SnPtS4 (P-3m1) / r2SCAN+rVV10 (remark: doubtful: it includes the strain energy of another functional's geometry) / formation energy per atom -0.5 eV atom⁻¹
CuZnO2 (R3m) / MACE-MPA-0 (machine-learned potential) / C<sub>44</sub> 15.53 GPa
AgTe<sub>2</sub>Se (I4/mmm, No. 139), uniaxial strain ε = -4.5% along [001] / SevenNet-l3i5 (machine-learned potential) / volume 26 Å³ per atom
rutile HfO<sub>2</sub>, +3.6% [100] uniaxial strain, lateral dimensions fixed / PBEsol / strain energy 13.08 meV atom⁻¹ / uniaxial stress σ (positive in tension) 9.661 GPa
CoNiCu intermetallic (I4mm, No. 107), +1% [110] uniaxial strain, lateral dimensions fixed / EAM (force field) / strain energy 0.730 meV atom⁻¹ / uniaxial stress σ (positive in tension) 2.041 GPa
WC-type WN / PBEsol / density of states within about 0.2 eV of the Fermi energy 0.496 states/eV per atom / avg. Fermi velocity v<sub>F</sub> 7.239 10⁵ m/s / Hill-averaged shear modulus G<sub>H</sub> 181.8 GPa / Young's modulus (Voigt–Reuss–Hill average) 474.6 GPa / C<sub>11</sub> 688.2 GPa / C<sub>12</sub> 205.7 GPa [measured: WN (phase not stated): Young's modulus 390 GPa (single crystal)]
YAlTaNbO8 (P2) / mBJ / hole effective mass (harmonic mean over directions) 2.333 m₀
vanadium nickel silicide (VNiSi) (F-43m, No. 216), same cell size and shape as TaNiSi / PBEsol / mean NN distance 2.430 Å / average distance from the V site to its 4 nearest neighbors 2.430 Å
As2SeTe2 (R-3m) / PBE+D4 / Hill-averaged shear modulus G<sub>H</sub> 29.36 GPa / Young's modulus (Voigt–Reuss–Hill average) 72.07 GPa / total energy with respect to the C2/m structure -89.00 meV atom⁻¹ / isotropic Poisson ratio (VRH) 0.227
InBPSb (Pmm2, No. 25) / PBEsol (remark: without LO-TO splitting) / highest-frequency Γ mode without LO–TO splitting 761 1/cm
yttrium hafnium titanium oxide (Y<sub>2</sub>HfTiO<sub>7</sub>) (Cm, No. 8), ε<sub>biax</sub> = +1% in the (100) plane, all other strains zero / PBEsol / calculated E<sub>gap</sub> 4.2 eV
Cs<sub>4</sub>NiAs<sub>2</sub>Cl<sub>12</sub> (R-3m, No. 166) / LDA (remark: doubtful) / conduction-band effective mass 3.07 m₀
thallium yttrium telluride (TlYTe<sub>2</sub>) (I4/mcm, No. 140) / r2SCAN / formation energy per atom -1.0 eV atom⁻¹
yttrium gallium aluminum nitride (YGa<sub>2</sub>Al<sub>3</sub>N<sub>6</sub>) (P3m1, No. 156) / PBE / theoretical density 4.470 g/cm3 / mean NN distance 1.948 Å / lattice parameter a 3.250 Å / unit-cell edge length c 15.98 Å / average distance from the Y site to its 4 nearest neighbors 2.181 Å
indium aluminum nitride (In<sub>5</sub>Al<sub>2</sub>N<sub>7</sub>) (C2, No. 5), ε<sub>biax</sub> = +1.6% in the (001) plane, all other strains zero / PBEsol / hole effective mass (harmonic mean over directions) 0.163 m₀ / strain energy 7.139 meV atom⁻¹ / average in-plane stress (tensile positive) 5.215 GPa
Al2CS (R3m) / PBE0 / calculated minimum direct band gap 3.367 eV
MgGe<sub>2</sub>TiO<sub>5</sub> (P3m1, No. 156) / r2SCAN+rVV10 (remark: doubtful) / hole effective mass (harmonic mean over directions) 4.371 m₀
PbBrI (F-43m, No. 216), at 4 GPa / PET-OMAD-S (machine-learned potential) / C<sub>11</sub> 80.07 GPa / C<sub>12</sub> 35.71 GPa / C<sub>44</sub> 0.00 GPa
TiPd<sub>4</sub>Te<sub>6</sub>Se<sub>4</sub> (P3m1, No. 156) / vdW-DF-cx / density of states within about 0.4 eV of the Fermi energy 0.509 states/eV per atom
rutile-type ZrO<sub>2</sub> (P4<sub>2</sub>/mnm, No. 136), ε<sub>biax</sub> = -2.25% in the (001) plane, all other strains zero / PBEsol (remark: without LO-TO splitting) / highest-frequency Γ mode without LO–TO splitting 824 1/cm [measured: unstrained ZrO2 (monoclinic, P21/c): highest zone-centre phonon 753 cm⁻¹ (powder, Raman spectroscopy)]
CoAgSn2 (P-3m1) / MACE-MPA-0 (machine-learned potential) / bulk modulus K 75 GPa
rocksalt BaSe, uniaxial strain ε = +3.6% along [111] / RPBE / calculated E<sub>gap</sub> 2.0 eV [measured: unstrained BaSe (NaCl structure, Fm-3m): band gap 3.42 eV (2 K, indirect, X-Gamma)]
InSbSeTe<sub>2</sub> (Imm2, No. 44) / PET-MAD-S 1.6 (machine-learned potential) / lowest optical phonon frequency at Γ (imaginary shown as negative) -37.37 1/cm
cubic CdTe, +1% [111] uniaxial strain, lateral dimensions fixed / PBE+D3(BJ) / strain energy 0.705 meV atom⁻¹ / uniaxial stress σ (positive in tension) 0.638 GPa